{"formula": "cubic hafnium titanium rhodium arsenide Hf3TiRh4As4", "sg": "P-43m, no. 215", "xc": "PET-OMat-S (machine-learned potential)", "lowest optical phonon at the zone centre (negative if imaginary) [cm⁻¹]": 107.7}
{"formula": "monoclinic CuAlGaS3Br", "sg": "Cm, no. 8", "xc": "GGA-PBEsol", "computed smallest direct gap [eV]": 1.183}
{"formula": "orthorhombic Ge3Si", "sg": "Pmma, no. 51", "case": "(010)-plane biaxial strain: -1.5%", "xc": "GFN1-xTB (tight binding)", "volume [Å³ per atom]": 23.3}
{"formula": "orthorhombic hafnium germanate", "sg": "Cmmm, no. 65", "case": "(001)-plane biaxial strain: +1%", "expt.": "unstrained HfGeO4 (I41/a): volume = 10.34 Å³/atom (diffraction)", "xc": "r²SCAN", "volume [Å³ per atom]": 11.1}
{"formula": "monoclinic tin tantalum niobium oxide SnTaNbO6", "sg": "Cm, no. 8", "case": "(001)-plane biaxial strain: +1%, cell clamped out of plane", "xc": "HSE", "remark": "doubtful: a control may not isolate what it is meant to, or may not be quite as described", "lowest optical phonon at the zone centre (negative if imaginary) [cm⁻¹]": -69.22}
{"formula": "rhombohedral palladium lead fluoride PdPbF6", "sg": "R-3, no. 148", "case": "(0001)-plane biaxial strain: +1%", "xc": "optB88-vdW", "volume [Å³ per atom]": 15.6}
{"formula": "tetragonal silver aluminum tin telluride AgAlSnTe4", "sg": "I-4, no. 82", "xc": "r²SCAN", "lattice constant a [Å]": 6.328, "lattice constant c [Å]": 11.88, "density [g/cm³]": 5.335, "mean distance to the nearest neighbour [Å]": 2.685, "mean distance from Te to its 3 nearest neighbours [Å]": 2.744}
{"formula": "In5N2PAs2", "sg": "R3m", "xc": "GGA-PBEsol", "density of states within about 0.2 eV of the Fermi level [states/eV per atom]": 0.087}